DFT results

Compound	Symmetry	Functional	Result	observed
Ba8Ag2Al	Cm	r²SCAN	plasma frequency 1.05 eV; rms Fermi velocity 1.52 ×10⁵ m/s; resistivity times mean free path 73.8 ×10⁻¹⁶ Ω m²; lowest plasma frequency 0.96 eV; highest plasma frequency 1.10 eV; resistivity times mean free path along best axis 67.6 ×10⁻¹⁶ Ω m²	-
tetragonal PdCrGeO₆	P4₂nm, #102	r²SCAN shifted to the HSE06 gap	calculated onset above band gap 0.04 eV; onset of direct absorption at 10 per μm 2.27 eV; direct absorption at 589 nm 0.00 per μm; efficiency of an ideal solar cell 0.5 μm thick by direct absorption 15.0 %	-
rhombohedral HfSe₂	R3̄m, #166	r²SCAN+rVV10 shifted to the HSE06 gap	refractive index at long wavelengths 3.00; electronic permittivity 8.99; refractive index at 589 nm 3.75; birefringence at long wavelengths 0.533; birefringence at 589 nm 1.113; onset of direct absorption at 1 per μm 2.23 eV	HfSe2 (P-3m1): refractive index 2.84, electronic permittivity 7.25 (in the basal plane, FTIR micro-reflectance)
orthorhombic ScNiPdPt	Pmmm, #47	r²SCAN	magnetisation 0.11 T; spin polarisation at Fermi level -68 %	-